DFT results

tetragonal Ga₄PAs₂Sb (space group I4̄) (-1% axial strain in the [110] direction) was studied in r²SCAN, where its minimum optical phonon frequency ω_min at the Γ point (imaginary modes negative) equals 78.57 cm-1. Experiment gives YAlO3 (Pnma) an electronic permittivity of 3.677 (orthorhombic distorted perovskite (Pbnm), single crystal, along a, 300 K, spectroscopic ellipsometry) and a refractive index of 1.938 (at 589 nm). Within r²SCAN+D3(BJ), YAlO₃ perovskite is found to have a minimum optical phonon frequency ω_min at the Γ point (imaginary modes negative) of 132.4 cm-1, an orientationally averaged electronic relative permittivity εr,∞ of 3.846 and a long-wavelength index of refraction (isotropic average) of 1.961. rhombohedral GaAl₃BAs₅ (space group R3m) (biaxial ε∥ = +0.75%, (0001) plane) was studied in PET-MAD-S 1.6 (machine-learned potential), where its minimum optical phonon frequency ω_min at the Γ point (imaginary modes negative) equals 50.44 cm-1. Within r²SCAN, rhombohedral In₃Al₂AsSb₄ (space group R3m) (biaxial ε∥ = -1%, (0001) plane) is found to have a minimum optical phonon frequency ω_min at the Γ point (imaginary modes negative) of 28.71 cm-1.